[r²SCAN+rVV10] amorphous Ta2O5 film surface with an areal OH density of 4.7/nm², reaction [C4H9S]* + Ru(tmm)(CO)3 → [C4H9S]Ru(tmm)(CO)2* + CO (Ru(tmm)(CO)3 = tricarbonyl(trimethylenemethane)ruthenium) at a full inhibitor layer of butanethiol (bound by BuSH + OH* → C4H9S* + H2O; 3.1 per nm²), supercell area of 1.27 nm² (remark: not checked against measurements; an unconfirmed saddle; one patch of a glass that a learned potential made; the slab has a lower form): transition-state energy (relative to the separated reactants) = 1.23 eV, activation barrier (from the adsorbed state) = 1.93 eV
[LAK on r²SCAN geometries] Ga2O3 with an amorphous structure, Ga atom (with a share of the trapped electrons; neighbours O at 1.85, 1.90 and 1.90 Å; nearest metal Ga at 2.58 Å; 1.67 Å from the defect) at an O vacancy (charge 0; the missing O was bonded to 3 Ga; nearest metals Ga at 1.5 Å, Ga at 1.7 Å, Ga at 2.2 Å, Ga at 3.3 Å and Ga at 3.5 Å) (remark: such values missed their lab check; a learned potential made the glass): quadrupole coupling C_Q of ⁷¹Ga = 17.2 MHz, field-gradient asymmetry η = 0.77
[r²SCAN+rVV10] freestanding (010)-oriented monoclinic HfO2 (P21/c) thin film with a thickness of 6 cation layers, adsorbate density 1 NH3/26 Å² on each face (remark: not checked against measurements): change from the bulk in the spacing between cation layers 1 and 2 (counted from the surface, mean of both faces) = -0.1 %, change from the bulk in the spacing between cation layers 2 and 3 (counted from the surface, mean of both faces) = 0.3 %, change from the bulk in the spacing between cation layers 3 and 4 (counted from the surface, mean of both faces) = -0.2 %
[RPBE//rev-vdW-DF2] acac adsorbed on Al-terminated RuAl(100), acac: acetylacetonate (remark: the same calculation in rev-vdW-DF2 missed its lab check): formation energy (against CH4(g), H2O(g) and H2(g)) = 4.80 eV
[rev-vdW-DF2] Rh (Fm-3m), (111) surface (remark: not checked against measurements): work function = 5.42 eV [expt.: work function 5.46 eV (single crystal, (111) face, recommended value from a review of measurements)]
[HSE06] silicon dangling bond backed by one germanium, one oxygen and one silicon atom near the interface of HfO2/SiO2 on Si0.75Ge0.25(001) strained to the silicon lattice, 0.6 Å into the Si0.75Ge0.25 from interface 1, the upper (001) face of Si0.75Ge0.25 against SiO2, total charge 0, reaction: Si-H → bare Si + H in a nearby bond (remark: one path at one site in one model; this method missed its lab check): forward barrier = 3.20 eV, reverse barrier = 0.85 eV, reaction energy (final less initial state) = 2.34 eV
[RPBE//r²SCAN+rVV10] Ru (0001), bare, reaction WF6 → WF5* + F*, supercell area of 1.01 nm² (remark: not checked against measurements): reaction energy (from the separated reactants to the adsorbed products, with the surface annealed) = 0.73 eV
[rev-vdW-DF2//r²SCAN+rVV10] adsorbate-free α-Al2O3(0001), reaction AlCl3(CO)2* + 3 H* (on O) → Al vacancy holding 3 H + AlCl3(CO)2(g) at a top Al atom (originally bonded to 3 O), cell area 1.37 nm² (remark: not checked against measurements; a state may be metastable; the last uptake includes an O atom's return to its site): desorption energy of the etch product = 2.26 eV
[CCSD(T)//PBE0-D3(BJ)] gas-phase reaction HfCl4(NMe3) → HfCl4 + NMe3 (remark: not checked against measurements): bond dissociation enthalpy at 298 K = 106.5 kJ/mol
[HSE06] In vacancy with added H near the amorphous Al2O3/amorphous In3GaZn2O8 interface, distance from interface 1 into the amorphous In3GaZn2O8: 2.3 Å (remark: one site in one model; not checked against measurements): binding energy (positive if bound) relative to a free H atom (charge 0 before and after) = 4.74 eV
[detailed balance with unit sticking on rev-vdW-DF2] AlCl2F on the Al/Co-terminated (110) surface of CoAl (remark: this method missed its lab check on binding energies; some starts fell apart, so it may be short-lived): log10 of the desorption rate constant in s⁻¹ (200 °C) = -3.8, log10 of the desorption rate constant in s⁻¹ (300 °C) = -0.2, log10 of the desorption rate constant in s⁻¹ (400 °C) = 2.3
[ωB97M-V//ωB97X-D3(BJ)] the gas-phase ligand exchange ZrCl4 + SiH(CH3)3 → ZrHCl3 + SiCl(CH3)3 (remark: not checked against measurements): reaction enthalpy at 298 K = 78.8 kJ/mol, Gibbs energy of reaction at 100 °C and 1 bar = 73.8 kJ/mol, Gibbs energy of reaction at 200 °C and 1 bar = 72.1 kJ/mol, Gibbs energy of reaction at 300 °C and 1 bar = 70.3 kJ/mol, Gibbs energy of reaction at 400 °C and 1 bar = 68.4 kJ/mol
[r2SCAN] InGaZnO4 (amorphous, low density, 5.53 g/cm³), O atom (of a hydroxyl; neighbours Ga at 1.91 Å (which has 5 O), In at 2.18 Å (5 O); H at 0.973 Å; 0.97 Å from the defect) at interstitial H (charge -1; as a hydroxyl; nearest metals Ga at 2.4 Å, In at 2.8 Å, In at 2.8 Å, Ga at 2.9 Å and Zn at 2.9 Å) (remark: not checked against measurements; a learned potential made the glass; it may ionize in a larger cell; metals trap two of the electrons, and in HSE06 such forms are almost never as stable as charge +1; includes a lasting rearrangement of the glass; without the cell's charged background, about 0.2 eV higher per unit of positive charge; with the core hole its sign may differ): initial-state O 1s binding-energy shift (relative to its element's mean in the defect-free film) = 0.18 eV, initial-state O 1s binding-energy shift (relative to the same atom without the defect) = 0.25 eV
[r²SCAN+rVV10] rutile TiO2, (001) film strained to 25% of the lattice mismatch with WO2, space group I-4, ideal rutile axes with a ≤ b (remark: not checked against measurements; its symmetry isn't settled): lattice constant a = 4.660 Å, lattice constant b = 4.660 Å, lattice constant c = 2.925 Å, volume per formula unit = 31.76 Å³
[rev-vdW-DF2 on r²SCAN+rVV10 geometries] methylated silica glass (SiCOH) with three Si atoms per methyl group (simulation cell Si30C10O55H30), reaction Si-O + HCl → Si-Cl + H-O of one molecule with one Si-O bond, attack on Si bonded to 3 O and 1 C, cleaving one typical 1.63 Å bond to O that bridges 2 Si at 144° (remark: the same calculation in r2SCAN+rVV10 missed its lab check on reaction energies; the glass is a bond-switching model): reaction energy (from the free gas and the empty glass, negative if favourable) = 1.05 eV
[r2SCAN] dangling bond of Si3≡Si• type near the Si(001)/SiO2 interface (model 3), 0.8 Å into the Si from interface 2, total charge -1, reaction: Si-H + H in a bond of the channel → bare Si + H2 (remark: one path at one site in one model; the bonds that change differ from those named; the reactants have a lower arrangement; the same calculation in HSE06 missed its lab check): energy of the initial state relative to the neutral dangling bond alone, H2 in the gas and an electron at the conduction edge of Si = 0.20 eV
[PBE0-D3(BJ)//ωB97X-D3(BJ)] gas-phase ion-pair formation e⁻ + TaEt → Ta⁺ + C2H5⁻ + e⁻ (remark: not checked against measurements; an atom's spin-orbit lowering may be too small): thermochemical threshold energy at 0 K = 10.12 eV
[harmonic transition-state theory on rev-vdW-DF2] the reaction AlH2Cl* → AlHCl* + H* on Mo(110) (remark: this method missed its lab check on barriers): log10 of the forward rate constant in s⁻¹ (200 °C) = 12.6, log10 of the forward rate constant in s⁻¹ (300 °C) = 12.7, log10 of the forward rate constant in s⁻¹ (400 °C) = 12.7, log10 of the backward rate constant in s⁻¹ (300 °C, per site at unit coverages) = 10.0, log10 of the reaction probability per collision from the gas (300 °C) = 0.0
[HSE06] O vacancy near the amorphous Al2O3/amorphous InGa3Zn2O8 interface, z = 3.2 Å into a-Al2O3 (z = 0 at interface 1), bonding neighbors: 4 Al (remark: one site in one model): net spin moment (charge state +1) = 1 μB, shortest distance across the vacancy, Al-Al (charge state +1) = 2.77 Å, largest Hirshfeld spin of one atom, on Al (charge state +1) = 0.24 μB
[r²SCAN+rVV10] zero-bias junction of FE Hf0.5Zr0.5O2(001) (Pca2_1) with Ti-terminated TiN(111) on both sides, 8 cation planes thick, ordered alloy, rock-salt TiN strained to fit the film, abrupt single-domain model, polarization counted from cubic fluorite, with 1 O removed for each outermost cation at its top interface, polarized away from the top interface, at the interface that the polarization points away from (remark: not checked against measurements; the film became distorted at an interface): distance from the film's outermost cations to the electrode's first plane = 2.69 Å, buckling of the electrode's first plane = 0.03 Å, Bader charge of the nearer half of the electrode = 0.08 e/nm²
[ωB97M-V//ωB97X-D3(BJ)] gaseous MoCl2I, name: dichloroiodomolybdenum: change in the cation's energy on relaxing from the neutral's geometry = -0.20 eV, change in the anion's energy on relaxing from the neutral's geometry = -0.65 eV
[r2SCAN] TiN (Fm-3m), under a constant hydrostatic tension of 2 GPa, in tension along [111], other stresses relaxed, stress and strain counted from the hydrostatic state (remark: not checked against measurements; approximate; only a few wavevectors were tested): true stress at the first instability (by a soft phonon) = 57.1 GPa, engineering tensile strain at the first instability = 14.2 %
[PBE0-D3(BJ)] gas-phase reaction V(NEt2)4 + H2O → V(NEt2)3(OH) + HNEt2 (remark: not checked against measurements): reaction enthalpy at 298 K = -31.9 kJ/mol, reaction entropy at 298 K and 1 bar = 46 J/(mol K)
[r²SCAN+rVV10//rev-vdW-DF2] WOCl adsorbed on the W (110) facet (remark: the same calculation in rev-vdW-DF2 missed its lab check): adsorption energy (negative if bound) = -6.76 eV, formation energy (against W(s), HCl(g), H2O(g) and H2(g)) = -2.71 eV